DFT results

Calculations on LaSe₂ (lanthanum diselenide) (Immm) ((010) plane strained biaxially by +1.5%) with r2SCAN yield a lattice constant a of 4.425 Å, a lattice constant b of 5.820 Å, a lattice constant c of 14.17 Å, a density of 5.403 g/cm³, a mean distance to the nearest neighbour of 2.768 Å and a shortest distance from La to its first shell of neighbours of 2.960 Å.
Calculations on Ca₂SeTe (R3̄m) with r2SCAN yield a lattice constant a of 4.348 Å, a lattice constant c of 21.39 Å, a density of 4.078 g/cm³, a mean distance to the nearest neighbour of 3.047 Å and a mean distance from Te to its 6 nearest neighbours of 3.147 Å.
With r2SCAN, we obtain for SrHSCl (P63mc) a lattice constant a of 4.565 Å, a lattice constant c of 11.93 Å, a density of 2.409 g/cm³ and a mean distance to the nearest neighbour of 2.155 Å.
Calculations on Hf₂MoIn (P4/mmm) with r2SCAN yield a lattice constant a of 3.450 Å, a lattice constant c of 6.706 Å, a density of 11.81 g/cm³, a mean distance to the nearest neighbour of 2.914 Å, a shortest distance from Mo to its first shell of neighbours of 2.866 Å and a longest distance from Mo to its first shell of neighbours of 2.866 Å.
With r2SCAN, we obtain for Ta₂Ru (P3̄m1) a lattice constant a of 4.521 Å, a lattice constant c of 5.529 Å, a density of 15.71 g/cm³ and a mean distance to the nearest neighbour of 2.737 Å.
Calculations on CaCrO4 (I41/amd) (at 10 GPa) with PBEsol yield a lattice constant a of 6.966 Å, a lattice constant c of 6.070 Å, a density of 3.520 g/cm³, a mean distance to the nearest neighbour of 1.734 Å, a shortest distance from Cr to its first shell of neighbours of 1.631 Å and a longest distance from Cr to its first shell of neighbours of 1.631 Å. Experiment gives CaCrO4 (I41/amd) at ambient pressure a density of 3.22 g/cm³ (293 K). Experiment gives CaCrO4 (tetragonal, I41/amd) at ambient pressure a = 7.265 Å.
With r2SCAN+D3(BJ), we obtain for NbS2IBr (P-1) a lattice constant a of 6.613 Å, a lattice constant b of 6.802 Å, a lattice constant c of 7.668 Å, a density of 4.543 g/cm³ and a mean distance to the nearest neighbour of 2.439 Å.
With r2SCAN, we obtain for NaScAs₂O₇ (C2) a lattice constant a of 6.960 Å, a lattice constant b of 8.740 Å, a lattice constant c of 4.827 Å, a density of 3.813 g/cm³, a mean distance to the nearest neighbour of 1.766 Å and a β of the conventional cell of 102.0 °. In the lab, it shows a = 6.959, b = 8.712, c = 4.817 Å (single crystal, 293 K, single-crystal X-ray diffraction, on the paper's own axes).
Calculations on BaNi₂Si (Pmmn) with r2SCAN yield a lattice constant a of 4.029 Å, a lattice constant b of 6.495 Å, a lattice constant c of 6.041 Å, a density of 5.941 g/cm³ and a mean distance to the nearest neighbour of 2.528 Å. Experimentally, BaNi2Si (Pmmn) has a = 4.068, b = 6.58, c = 5.976 Å (X-ray diffraction, on the paper's own axes).
With r2SCAN+rVV10, we obtain for TaPt₂S₂Se₄ (P3m1) a lattice constant a of 3.589 Å, a lattice constant c of 17.24 Å, a density of 8.210 g/cm³ and a mean distance to the nearest neighbour of 2.487 Å.
With r2SCAN, we obtain for Hf₃TaN₄ (Pmm2) (+1.5% strain applied along the [100] axis) a lattice constant a of 3.140 Å, a lattice constant b of 5.439 Å, a lattice constant c of 5.348 Å, a density of 14.04 g/cm³, a mean distance to the nearest neighbour of 2.231 Å and a shortest distance from Hf to its first shell of neighbours of 2.237 Å.
Calculations on In₃GaP₃Sb (R3m) (-1.5% strain applied along the [11̄00] axis) with r2SCAN yield a lattice constant a of 4.176 Å, a lattice constant c of 41.37 Å, a density of 4.965 g/cm³, a mean distance to the nearest neighbour of 2.514 Å, a shortest distance from Sb to its first shell of neighbours of 2.597 Å and a longest distance from Sb to its first shell of neighbours of 2.828 Å.
With r2SCAN, we obtain for In4GaAsSb4 (R3m) (at 3 GPa) a lattice constant a of 4.431 Å, a lattice constant c of 54.40 Å, a density of 5.877 g/cm³, a mean distance to the nearest neighbour of 2.677 Å, a shortest distance from As to its first shell of neighbours of 2.604 Å and a longest distance from As to its first shell of neighbours of 2.669 Å.
Calculations on cinnabar-type mercury selenide (P3₂21) ((112̄0) plane strained biaxially by +3%) with r2SCAN+D3(BJ) yield a lattice constant a of 4.397 Å, a lattice constant c of 10.10 Å, a density of 8.434 g/cm³, a mean distance to the nearest neighbour of 2.510 Å, a shortest distance from Se to its first shell of neighbours of 2.509 Å and a longest distance from Se to its first shell of neighbours of 2.513 Å. When unstrained HgSe (sphalerite, F-43m) is measured, the density is 8.25 g/cm³.
With r2SCAN, we obtain for Ti2MoPd (Fm-3m) a lattice constant a of 6.271 Å, a density of 8.027 g/cm³ and a mean distance to the nearest neighbour of 2.716 Å.
Calculations on Sr₃PbS (Pm3̄m) with r2SCAN yield a lattice constant a of 5.670 Å, a density of 4.575 g/cm³, a mean distance to the nearest neighbour of 3.070 Å and a mean distance from S to its 6 nearest neighbours of 2.835 Å.
Calculations on InGa2TeSe2 (P3m1) (+3.6% biaxial strain in the (0001) plane) with r2SCAN+D3(BJ) yield a lattice constant a of 4.096 Å, a lattice constant c of 24.25 Å, a density of 5.088 g/cm³, a mean distance to the nearest neighbour of 2.591 Å, a shortest distance from Te to its first shell of neighbours of 2.668 Å and a longest distance from Te to its first shell of neighbours of 2.672 Å.
With r2SCAN, we obtain for Sc₉Hf₂Zr (Immm) (-0.75% strain applied along the [010] axis) a lattice constant a of 4.612 Å, a lattice constant b of 8.972 Å, a lattice constant c of 13.85 Å, a density of 4.941 g/cm³, a mean distance to the nearest neighbour of 3.210 Å and a shortest distance from Hf to its first shell of neighbours of 3.215 Å.
With PBEsol, we obtain for Nd₂Ni₂GeSi (P6̄m2) (remark: doubtful) a lattice constant a of 4.036 Å, a lattice constant c of 8.040 Å and a mean distance from the Nd site to its 12 nearest neighbours of 3.077 Å.
Calculations on Mo₂Ag₂Cu (I4mm) (at a pressure of 4 GPa) with r2SCAN yield a lattice constant a of 2.651 Å, a lattice constant c of 21.22 Å, a density of 10.49 g/cm³, a mean distance to the nearest neighbour of 2.651 Å, a shortest distance from Cu to its first shell of neighbours of 2.651 Å and a longest distance from Cu to its first shell of neighbours of 2.710 Å.
With r2SCAN, we obtain for Ga₄P₃As (P3m1) a lattice constant a of 3.880 Å, a lattice constant c of 12.80 Å, a density of 4.447 g/cm³ and a mean distance to the nearest neighbour of 2.375 Å.
With HSE06, we obtain for Rb₂LiAlF₆ (P3̄m1) a lattice constant a of 5.955 Å, a lattice constant c of 4.953 Å, a density of 3.480 g/cm³, a mean distance to the nearest neighbour of 2.067 Å, a shortest distance from Rb to its first shell of neighbours of 2.997 Å and a longest distance from Rb to its first shell of neighbours of 3.672 Å.
With r2SCAN, we obtain for V₄Mo (R3̄m) (at a pressure of 8 GPa) a lattice constant a of 4.203 Å, a lattice constant c of 12.95 Å, a density of 7.539 g/cm³, a mean distance to the nearest neighbour of 2.551 Å, a shortest distance from V to its first shell of neighbours of 2.538 Å and a longest distance from V to its first shell of neighbours of 3.008 Å.
Calculations on w-boron nitride (P6₃mc) (-1.5% strain applied along the [112̄0] axis) with r2SCAN yield a lattice constant a of 2.541 Å, a lattice constant c of 4.215 Å, a density of 3.528 g/cm³, a mean distance to the nearest neighbour of 1.549 Å, a shortest distance from N to its first shell of neighbours of 1.549 Å and a longest distance from N to its first shell of neighbours of 1.578 Å. Experiment gives unstrained BN (wurtzite (B4), P63mc) a = 2.55, c = 4.215 Å (X-ray powder diffraction). Experiment gives unstrained BN (wurtzite, P63mc) a density of 3.49 g/cm³ (296 K).